crystal & space group & case & experiment & functional & result \\
\hline
Ti$_3$V$_3$Sn$_2$ & R32, No. 155 & double counting: fixed, kelvin: 600 & - & PBEsol+DMFT at 600 K with a fixed double counting & DMFT magnetic-ion character of the band-edge states (lesser of the two edge values, 0 if there is no gap or a broad band defines it) 0.0 % \\
MnB$_4$O$_5$N$_2$ & Imm2, No. 44 & - & - & r²SCAN & bulk modulus B$_0$ 284 GPa \\
GdHg & Pm-3m, No. 221 & - & volume = 25.72 Å³/atom (diffraction) & GGA-PBE & cell volume per atom 26.7 Å3/atom \\
FePS$_4$ & I222, No. 23 & - & - & r²SCAN+rVV10 & E$_{form}$ -0.30 eV/atom \\
LuNiPb & Pnma & - & - & r²SCAN & E$_{form}$ -0.42 eV/atom \\
Ca$_3$As$_4$ & Fdd2, No. 43 & - & - & DD-r²SCANH with spin-orbit coupling & computed bandgap energy 1.07 eV \\
Ge$_2$SiO$_6$ & Pmc2$_1$, No. 26 & - & - & r²SCAN+rVV10 & cell volume per atom 10.5 Å3/atom \\
Sr2ZrCl8 & P-1 & - & - & r²SCAN & E$_{form}$ -2.48 eV/atom \\
WCr2RuRh6 & Amm2 & - & - & r²SCAN & E$_{form}$ -0.11 eV/atom \\
CaLaIO$_6$ & P-31c, No. 163 & spin polarization neglected & - & GGA-PBE & E$_{form}$ -1.87 eV/atom \\
CuCrF$_6$ & R-3, No. 148 & double counting: following, kelvin: 600 & - & PBEsol+DMFT at 600 K, paramagnetic & maximum persistent local moment μ$_{loc}$ (one Cartesian component, paramagnetic DMFT) 2.9 Bohr magnetons; largest instantaneous local magnetic moment along one axis from DMFT 3.05 Bohr magnetons \\
CsLiTiS3 & Cmcm & - & - & r²SCAN+rVV10 & computed bandgap energy 1.35 eV \\
TmPtAl & P-62m, No. 189 & - & - & GGA-PBE & crystallographic density D$_x$ 11.20 g/cc; formation energy with respect to competing phases 24 meV per atom; DOS at the Fermi level 0.66 per eV per atom \\
Rb$_2$NiO$_3$ & C2/c, No. 15 & - & - & r²SCAN+U & total magnetic moment per atom 0.00 μB/atom \\
NaAgSnSe$_2$ & Pmn2$_1$, No. 31 & - & - & HSEsol & computed bandgap energy 0.44 eV \\
Hg2WO4 & C2/c & - & - & r²SCAN+U & crystallographic density D$_x$ 9.40 g/cc; formation energy with respect to competing phases -27 meV per atom \\